Computed values

wurtzite AlP, (10-10) surface plane, 13.5 Å slab by LDA => EA 4.06 eV
HfTiSi (space group Cmcm), (001) surface plane, 10.7 Å slab by LDA => E_vac − E_F 4.09 eV
MnP-type ZrTe (space group Pnma) by PBE => mean atomic volume 24.8 Å³/atom; vs experiment: volume 24.20 Å³/atom (293 K, diffraction)
In3P2Sb (space group Imm2), (100) surface plane, 8.7 Å slab by PBE+D4 => theoretical lowest direct band-gap energy E_dir 1.097 eV
BN (space group P-6m2), B_i[0] center, biaxially strained by -3% in the (0001) plane, cell of 36 atoms by HSE06@PBE (remark: doubtful) => theoretical largest E_g near the Fermi energy 1.895 eV; vs experiment: undoped BN (P-6m2): optical gap 6.04 eV (deep-UV cryogenic micro-photoluminescence of the exciton)
hexagonal CdS, (11-20) surface plane, 8.3 Å slab by HSE06@PBE => ionization energy 6.79 eV; vs experiment: CdS (P63mc): ionisation energy 7.26 eV (photoemission)
NbSeSBr2 (space group C2/m), P substituting for S, 1 in 6 by PBE+D3(BJ) => a-axis length 6.577 Å, unit cell dimension b 11.63 Å, lattice parameter c 6.776 Å, average distance from the dopant site to its nearest neighbor 2.225 Å, relative change in volume per atom -0.094 %
Fe2PtNi (space group C2/m) by PET-OMat-S (machine-learned potential) (remark: without LO-TO splitting) => highest-frequency Γ mode without LO–TO splitting 248 cm^-1
defect chalcopyrite ZnGa2Te4 by PBE => harmonic mean of the directional hole effective masses 0.208 m₀, highest Γ-point phonon frequency of the simulation cell 203.3 cm^-1
In4AlGa3Se4Te4, sheet by PET-OMAD-S (machine-learned potential) (remark: doubtful: the cell and its end members may not have kept one structure) => alloy formation energy referenced to the corresponding InGaSeTe and InAlSeTe sheets -1.771 meV atom⁻¹
Mg2CdZn3O6 (space group P31m) by r2SCAN+D3(BJ)-ATM => theoretical bandgap 1.75 eV
Ga2AlSb3 (space group Imm2) by PBEsol => formation energy from the elements -0.13 eV atom⁻¹
MnP-type NiSi (space group Pnma), (001) surface, 8.4 Å film by r2SCAN => D(E) averaged from about 0.2 eV below to about 0.2 eV above E_F 0.508 states/eV per atom
bcc Mo by EAM (force field) => K_0 261 GPa; vs experiment: bulk modulus 271 GPa
TiAl (space group P4/nmm), (100) surface plane, 7.0 Å slab by vdW-DF-cx (remark: doubtful: it includes the strain energy of another functional's geometry) => surface energy per unit area 2.00 J/m²
Bi3SbTe4Se2, ultrathin sheet by PBEsol => formation energy from the elements -0.20 eV atom⁻¹